DFT results

ZnSc2TiO6 (R3, No. 146) / MACE-MPA-0 (machine-learned potential) / G_VRH 57.92 GPa / VRH-averaged elastic modulus E 147.9 GPa / elastic stiffness c11 235.4 GPa / elastic stiffness c12 102.2 GPa / elastic stiffness c13 45.19 GPa / elastic stiffness c33 169.3 GPa
WSeTe, atomically thin sheet, biaxial in-plane strain ε = +1.2% / PBEsol / IP 4.90 eV
Hf2CN (Pm), +1.2% shear strain between [001] and [100] / PBE / D(E) averaged from about 0.4 eV below to about 0.4 eV above EF 0.224 states/eV per atom / E(ε) − E(0) 1.066 meV per atom / shear stress τ 2.285 GPa
B5N2P3 (Imm2), +2% biaxial strain in the (010) plane / PBEsol / volume 9.4 Å³/atom
HfZrNbS6 (P3m1, No. 156), strained +1.2% in shear between [1-100] and [11-20] / PBE+D3(BJ) / mean nearest-neighbor separation 2.516 Å / min. Hf–1NN distance 2.515 Å / maximum first-shell Hf–neighbour separation r_max 2.525 Å
LiBeN (P21/c, No. 14) / PET-MAD-S 1.6 (machine-learned potential) / formation energy -1.02 eV per atom
alpha-GaN, strained +4.5% in shear between [1-100] and [0001] / Stillinger-Weber (force field) / lowest optical phonon frequency at Γ (imaginary shown as negative) 171.2 cm-1
In3P2As (Cm), Cm order with 50% unlike pairs / HSE06@PBE / calculated bandgap energy 0.93 eV
SnCdO2 (P4mm, No. 99), lattice parameters set to SnMgO2 values / r²SCAN+rVV10 / calculated minimum vertical band gap 1.196 eV
4H-GeC, (0001) in-plane biaxial strain of -2% / GFN1-xTB (tight binding) / lowest optical phonon frequency at Γ (imaginary shown as negative) 100.2 cm-1
MgZn3O4 (P-43m, No. 215), +3% uniaxial deformation along [001] / HSE06 / calculated minimum vertical band gap 2.875 eV [expt.: Mg0.25Zn0.75O (alloy, wurtzite, P63mc): band gap 3.8 eV (film, 300 K, optical absorption)]
TiNi3GeSi3 (Pm, No. 6) / PBE / volume 13.6 Å³/atom
TiVO4 (Pc, No. 7), (001) in-plane biaxial strain of +2.25% / PBE / cell parameter a 5.617 Å / lattice parameter b 4.714 Å / c 5.410 Å / calculated density 4.187 g cm⁻³ / mean nearest-neighbor separation 1.847 Å / min. V–1NN distance 1.834 Å
Cr2O3 (R-3c, No. 167), (0001) in-plane biaxial strain of -1% / PBEsol / maximum local spin moment 2.403 μ_B / E(ε) − E(0) 1.544 meV per atom / mean in-plane stress σ∥ (positive = tensile) -2.381 GPa [expt.: unstrained Cr2O3 (R-3c): ordered moment 2.8 μB (for Cr, 4.2 K)]
TiCu (P-6m2), -1.6% biaxial strain in the (0001) plane / PBEsol / D(E) averaged from about 0.2 eV below to about 0.2 eV above EF 0.985 states/eV per atom / average Fermi velocity 3.153 10⁵ m/s / mean in-plane stress σ∥ (positive = tensile) -3.856 GPa
K4Cl3Br (R-3m, No. 166), (0001) in-plane biaxial strain of +2% / HSE06 / calculated minimum vertical band gap 5.921 eV
VMnFe4 (P-6m2, No. 187), (0001) in-plane biaxial strain of +3% / PBEsol (remark: doubtful) / maximum local spin moment 2.934 μ_B / E(ε) − E(0) 22.01 meV per atom / mean in-plane stress σ∥ (positive = tensile) 10.06 GPa
GeSi11 (R3, No. 146) / PET-OMat-S (machine-learned potential) / G_VRH 61.05 GPa / VRH-averaged elastic modulus E 147.8 GPa / elastic stiffness c11 174.2 GPa / elastic stiffness c12 50.09 GPa / elastic stiffness c13 31.93 GPa / elastic stiffness c33 189.3 GPa
Al5PAs4 (I-4), -4.5% biaxial strain in the (001) plane, other dimensions held / HSE06@PBE / calculated bandgap energy 1.79 eV
CsV3F10 (Pmma, No. 51) / PBE+U / volume 14.2 Å³/atom
WMo4C5 (Amm2, No. 38) / BLYP (remark: doubtful: it includes the strain energy of another functional's geometry) / formation energy -0.16 eV per atom
SnGeGaSb3Te8 (Pm, No. 6), uniaxial ε_[010] = +2.4%, ε⊥ = 0 / LDA / D(E) averaged from about 0.4 eV below to about 0.4 eV above EF 0.410 states/eV per atom / uniaxial stress σ (positive in tension) 1.765 GPa
wurtzite ZnSe (P63mc), +3% biaxial strain in the (0001) plane, other dimensions held / PBEsol / E(ε) − E(0) 17.28 meV per atom / mean in-plane stress σ∥ (positive = tensile) 4.031 GPa
hcp Ag (P63/mmc, No. 194) / SCC-DFTB (tight binding) / bulk modulus K 106 GPa [expt.: Ag (Fm-3m): bulk modulus 100.7 GPa (300 K)]
NaAgGeS3 (P21, No. 4) / r²SCAN / volume 23.7 Å³/atom
Cs2IBr (Fm-3m, No. 225) / RPBE / calculated minimum vertical band gap 4.614 eV
WMo2VS8 (Imm2, No. 44), (010) biaxial strain, ε∥ = -3.6%, ε⊥ = 0 / r²SCAN+D3(BJ) / calculated bandgap energy 0.00 eV
TiVZn6 (P4/mmm, No. 123) / PET-MAD-S 1.6 (machine-learned potential) / volume 14.0 Å³/atom
Fe2OSe (Cmmm), +2% biaxial strain in the (001) plane, other dimensions held / optB86b-vdW+U / calculated bandgap energy 0.91 eV
ScGa2AlO6 (R3) / r²SCAN / calculated bandgap energy 4.79 eV
Mg3ZnO4 (Imm2, No. 44), +1% uniaxial deformation along [100] / PBE / ε(0) 9.6
AgHP2O6 (R32) / PBEsol / formation energy -0.86 eV per atom